Simulation summary

[HSE06@PBE] orthorhombic ZnSiN2 (Pna21): theoretical smallest direct gap = 5.201 eV
[r²SCAN+rVV10] MgCu2 (No. 139), -3% uniaxial strain parallel to [100]: theoretical band gap = 0.00 eV; vs expt.: unstrained MgCu2 (Fd-3m): band gap = 0 eV (a metal, no gap)
[revPBE+SOC] Zn2PBr, 2D sheet, uniaxially strained by +1.5% along a shortest lattice vector (remark: doubtful): electron affinity = 3.76 eV
[SevenNet-0+D3(BJ) (machine-learned potential)] SrAl2HfO6 (Imm2), -4.5% uniaxial strain along [100], other dimensions held: energy relative to the unstrained cell = 21.17 meV/atom, uniaxial stress, positive in tension = -15.39 GPa